formula & symmetry & system & method & remark & result & experimental value \\
\hline
Ag-In compound AgIn & P4mm, No. 99 & started as P4mm & PBE & - & cell volume per atom 21.7 Å³/atom & - \\
K$_2$SnGeCl$_6$ & Pm, No. 6 & - & r2SCAN+D3(BJ) & - & calculated E$_g$^dir 3.481 eV & - \\
B1 zinc oxide & - & - & PBE+D3 & doubtful: it includes the strain energy of another functional's geometry & E − E(P42/mnm) 102.5 meV per atom & - \\
rutile palladium dioxide & - & - & PBEsol & - & formation energy per atom -0.40 eV/atom & - \\
CsBiSeTe & Pmm2, No. 25 & - & PBEsol & - & formation energy per atom -0.40 eV/atom & - \\
B4P2AsSb & Pmm2 & +2% uniaxial strain along [001] & LDA & - & frequency of the lowest Γ-point optical mode (negative values denote imaginary frequencies) 138.9 cm-1 & - \\
BaSr3Si4N8 & Cm & +3% biaxial strain in the (001) plane & CHGNet 0.3.0 (machine-learned potential) & - & cell volume per atom 14.9 Å³/atom & - \\
platinum nickel silicide (PtNi$_3$Si$_4$) & Pm, No. 6 & -1% biaxial strain in the (001) plane & PBEsol & - & maximum distance from Pt to its first-shell neighbors 2.761 Å; strain perpendicular to the (001) plane 1.033 % & - \\
tungsten cobalt silicide (WCoSi) & Amm2, No. 38 & +1.6% uniaxial strain along [010], other dimensions held & PBEsol & - & DOS near E$_F$ (about ±0.4 eV) 0.618 states/eV per atom & - \\
potassium lanthanum titanium oxide (KLaTi$_2$O$_6$) & Pmm2, No. 25 & - & LDA & - & formation energy per atom -3.50 eV/atom & - \\
Ti-Ag compound Ti$_3$Ag & Pm$\bar{3}$m, No. 221 & +2% biaxial strain in the (001) plane & PBE & doubtful & magnetic moment per atom 0.27 μB/atom & - \\
LiBiSeTe & Pmn21 & - & GLLB-SC & - & hole effective mass (harmonic mean over directions) 0.634 mₑ & - \\
tin germanide (SnGe$_9$) & Imm2, No. 44 & +1.6% uniaxial strain along [001], other dimensions held & PBEsol & - & DOS near E$_F$ (about ±0.2 eV) 0.038 states/eV per atom; E$_{strain}$ 1.744 meV per atom; longitudinal stress in uniaxial tension (+) or compression (−) 1.648 GPa & - \\
silicon diselenide & C2, No. 5 & - & PBEsol & - & cell volume per atom 30.7 Å³/atom & SiSe2 (Ibam): volume 28.28 Å³/atom (diffraction) \\
boron arsenide & Fmm2, No. 42 & - & r2SCAN+rVV10 & - & frequency of the lowest Γ-point optical mode (negative values denote imaginary frequencies) 169.0 cm-1 & - \\
titanium tantalum silicide (TiTaSi$_4$) & Amm2, No. 38 & - & PBE & - & DOS near E$_F$ (about ±0.2 eV) 0.431 states/eV per atom & - \\